Computed values

β-silver telluride, +3% shear strain between [010] and [100] | PBE (remark: doubtful) | density of electronic states g(E) within roughly 0.4 eV on either side of the Fermi level 0.080 states/eV per atom
Hg₂SSe in P3m1 | r2SCAN (remark: without LO-TO splitting) | ω_max(Γ) 239 cm⁻¹
Li2PNO2 in Cmc21, +2% biaxial strain in the (010) plane | r2SCAN (remark: doubtful) | direction-averaged hole mass m_h (harmonic mean) 6.822 m_0
NaLiCl₂ in P4/mmm | PET-MAD-S 1.6 (machine-learned potential) | c44 16.70 GPa | Poisson's ratio (Voigt–Reuss–Hill average) 0.246 | v_L (polycrystal) 5.151 km/s | transverse sound velocity v_t of the polycrystalline aggregate 2.988 km/s | Debye temperature Θ_D from the average sound velocity 366.0 K
lithium chloride in P6₃mc, +0.8% uniaxial strain along [0001] | PBE | ε(0) 5 [expt.: unstrained LiCl (NaCl type, Fm-3m): static permittivity 12 (infrared reflectivity oscillator fit)]
BiSbS2I2 in Pmn21 | r2SCAN+rVV10 | average electron effective mass 0.35 m_0
Ga₇AlP₃As₅ in Cm | r2SCAN+D3(BJ) (remark: doubtful: it includes the strain energy of another functional's geometry) | formation enthalpy -0.5 eV per atom
cubic lanthanum titanium trioxide | PBEsol | density of electronic states g(E) within roughly 0.2 eV on either side of the Fermi level 0.392 states/eV per atom
Sb₂RuFeO₆ in Pmm2 | LDA+U (remark: doubtful) | density of electronic states g(E) within roughly 0.2 eV on either side of the Fermi level 0.287 states/eV per atom | spin polarisation of the electronic states near the Fermi level -47.71 % | maximum spin magnetic moment on a single atom 3.598 μ_B
Y₅Si₃C in P6₃/mcm | r2SCAN (remark: doubtful: the average over energy may be far from the value at the Fermi level itself, and can even change the other way) | density of electronic states g(E) within roughly 0.4 eV on either side of the Fermi level 0.488 states/eV per atom
Ge₇S₂Se₅ in C2/m | PBE | formation enthalpy -0.3 eV per atom
α-LiGaO2 in R-3m | PW91 | mean atomic volume 9 A^3/atom [expt.: LiGaO2 (Pna21): volume 10.75 Å³/atom (diffraction)]
GeSiO₄ in Cmmm, +2.4% uniaxial strain along [001] | PBEsol | longest Ge–X distance (X = first-shell neighbor) 1.909 Å | average transverse strain -0.750 %
germanium diiodide, 2D form | PBEsol | average in-plane Young's modulus Y_2D 24.90 N/m
Ca3NP in Pm-3m | LDA | mean atomic volume 20 A^3/atom [expt.: volume 21.16 Å³/atom (diffraction)]
Na₃HfF₈ in Cmcm, -4.5% biaxial strain in the (010) plane | PBE | mean atomic volume 15 A^3/atom
4H-silicon carbide, started as P63mc | LDA | E − E(R3m) -0.43 meV per atom
Co₄InGe₃ in R3 | PBEsol | ρ 9.262 g/cm³ | mean NN distance 2.376 Å | a 6.511 Å | c-axis lattice parameter 8.328 Å | mean In-site bond distance (CN = 13) 2.713 Å
Mg2Sn2S3Se in Pm | PBEsol | ρ 4.453 g/cm³ | mean NN distance 2.702 Å | a 6.772 Å | length of lattice vector b 3.912 Å | c-axis lattice parameter 6.875 Å | conventional-cell β 109.2 °
WC-type zirconium monotelluride | PBE (remark: doubtful) | density of electronic states g(E) within roughly 0.2 eV on either side of the Fermi level 0.161 states/eV per atom
GeSi₅ in Imm2 | CHGNet 0.3.0 (machine-learned potential) | softest optical mode frequency at q = 0 (negative if unstable) 100.8 cm⁻¹
InGaAl₂N₄ in P4̄m2 | PET-MAD-S 1.6 (machine-learned potential) | formation enthalpy -1.0 eV per atom
potassium aluminum molybdate in P3̄m1, at 4.5 GPa | PBEsol | mean atomic volume 14 A^3/atom
GaAlP₂ in R3m, +1.2% biaxial strain in the (0001) plane | PET-OMAD-S (machine-learned potential) | total energy per atom referenced to zero strain 3.154 meV per atom | average in-plane stress (tensile positive) 2.048 GPa
Hf₂Sn₂S₇Te in Cm | r2SCAN | calculated E_g 0.2 eV
Pb₂CGe in P3m1 | LDA | density of electronic states g(E) within roughly 0.2 eV on either side of the Fermi level 0.322 states/eV per atom
PtAl in P6̄m2 | PBE | softest optical mode frequency at q = 0 (negative if unstable) 193.7 cm⁻¹
ScGaO₃ in R32 | SevenNet-l3i5 (machine-learned potential) | formation enthalpy -2.6 eV per atom
monoclinic InGaO3 in C2/m, -1% uniaxial strain along [010] | PBEsol | mean atomic volume 12 A^3/atom [expt.: unstrained InGaO3 (P63/mmc): volume 11.42 Å³/atom (diffraction)]
LaPbAlNbO6 in F-43m, +2% biaxial strain in the (111) plane, other dimensions held | PBE | density of electronic states g(E) within roughly 0.2 eV on either side of the Fermi level 0.543 states/eV per atom | total energy per atom referenced to zero strain 10.43 meV per atom | average in-plane stress (tensile positive) 6.394 GPa
RuCo₃ in P6̄m2, at 20 GPa | PBEsol | a 2.500 Å | c-axis lattice parameter 7.756 Å | ρ 10.99 g/cm³ | mean NN distance 2.392 Å | mean Ru-site bond distance (CN = 12) 2.485 Å
Na₄Cl₃Br in I4/mmm | PBE | Debye temperature Θ_D from the average sound velocity 272.7 K